Simulation summary

CdI2-type magnesium diiodide, (0001)-plane biaxial strain: +2.4% / vdW-DF2 / atomic volume 37.4 Å^3/atom [experimental value: unstrained MgI2 (P-3m1): volume 34.18 Å³/atom (150 K, diffraction)]
ZrSi2N4 (R3m), (0001)-plane biaxial strain: +3.6% / DFT (PBEsol) / atomic volume 10.4 Å^3/atom